{"formula": "ZrTiNi2Ge2 (zirconium titanium nickel germanide)", "sg": "Pmn21", "xc": "DFT-r2SCAN", "D_calc [g/cc]": 7.579, "average nearest-neighbor distance [Å]": 2.479, "lattice constant a [Å]": 3.806, "lattice constant b [Å]": 6.405, "unit cell dimension c [Å]": 7.221, "mean Ti-site bond distance (CN = 16) [Å]": 2.992}
{"formula": "La2AlTe (lanthanum aluminum telluride)", "sg": "R-3m", "xc": "SevenNet-l3i5 (machine-learned potential)", "remark": "doubtful: it relaxed to a cell whose proportions differ from the given one's by over 8%", "cell volume per atom [Å³ per atom]": 34.5}
{"formula": "KNdO2 (potassium neodymium oxide)", "sg": "R-3m", "xc": "MS-PBEl", "calculated energy gap [eV]": 1.89}
{"formula": "V2SnO6", "sg": "C2/c", "xc": "DFT-HSE06", "calculated energy gap [eV]": 0.87}
{"formula": "Ba2CdOsO6", "sg": "Fm-3m", "xc": "DFT-PBEsol", "D_calc [g/cc]": 7.878, "average nearest-neighbor distance [Å]": 2.149, "lattice constant a [Å]": 8.280, "mean Os-site bond distance (CN = 6) [Å]": 1.915, "experiment": "a = 8.319 Å (powder, 295 K, X-ray diffraction)"}
{"formula": "LiF2H", "sg": "R-3m", "case": "+3% equibiaxial strain in (11-20)", "xc": "DFT (LDA)", "calculated lowest direct bandgap [eV]": 7.991}
{"formula": "CdIn7", "sg": "Fm-3m", "xc": "DFT-HSE06", "formation energy from the elements [eV atom⁻¹]": 0.01}
{"formula": "MgCd2Hg2Te5 (magnesium cadmium mercury telluride)", "sg": "Cm", "xc": "DFT-r2SCAN", "formation energy from the elements [eV atom⁻¹]": -0.51}
{"formula": "intermetallic Ni2CuIn", "sg": "P4/mmm", "xc": "PET-OMat-S (machine-learned potential)", "Hill-averaged shear modulus G_H [GPa]": 62.18, "Young's modulus (Voigt–Reuss–Hill average) [GPa]": 162.7, "single-crystal elastic constant C11 [GPa]": 206.9, "single-crystal elastic constant C12 [GPa]": 97.42, "single-crystal elastic constant C13 [GPa]": 119.8, "single-crystal elastic constant C33 [GPa]": 186.7}
{"formula": "intermetallic Zr6RuRh", "sg": "I4/mmm", "case": "biaxially strained by -3.6% in the (001) plane, cell otherwise fixed", "xc": "DFT-HSE06", "electronic density of states near the Fermi level (within about 0.2 eV) [states/eV per atom]": 0.575, "strain-induced change in total energy [meV atom⁻¹]": 53.23, "average of the two in-plane principal stresses (tension taken as positive) [GPa]": -12.77}
{"formula": "Li2BaSiO4", "sg": "I-42m", "case": "-2% equibiaxial strain in (100)", "xc": "DFT-r2SCAN", "remark": "doubtful", "harmonic average of the effective mass of holes over crystal directions [mₑ]": 1.204}
{"formula": "Sr2Au4AgSn3", "sg": "P-4m2", "xc": "PET-OMat-S (machine-learned potential)", "cell volume per atom [Å³ per atom]": 25.4}